Calculations on delta-WN (P-6m2) (+1.5% strain along [11-20], no Poisson relaxation) with DFT-PBE yield a lowest Γ-point phonon frequency excluding acoustic modes (imaginary reported as negative) of 430.0 cm⁻¹.
With DFT-PBEsol, we obtain for a sheet of NiBrI (remark: without LO-TO splitting) a maximum zone-center phonon frequency (no LO-TO splitting) of 190 cm⁻¹.
Calculations on TiSi5N8 (I-4) (under 9 GPa) with DFT (LDA) yield a calculated band gap E_g of 2.8 eV.
Calculations on a sheet of Hf2S2SeTe (+2.4% biaxial strain in its plane) with DFT-PBEsol yield a calculated direct band gap of 0.276 eV.
Calculations on pre-perovskite PbTiO3 with DFT-PBEsol yield a mean atomic volume of 14 Å³/atom. Experiment gives PbTiO3 (I4/m) a volume of 14.65 Å³/atom (293 K, diffraction).
With DFT-PBE, we obtain for HgMg3S3Se (P3m1) (remark: doubtful) a static relative permittivity of 10.
With PET-MAD-S 1.6 (machine-learned potential), we obtain for ZrNbGe2 (Immm) a mean atomic volume of 18 Å³/atom.
With RPBE, we obtain for A15 V3Ga (Pm-3n) (+5.4% shear strain between [001] and [110]) a mean density of states in a window of roughly ±0.2 eV centred on E_F of 1.703 states/eV per atom and a maximum site-projected spin moment of 0.000 Bohr magnetons.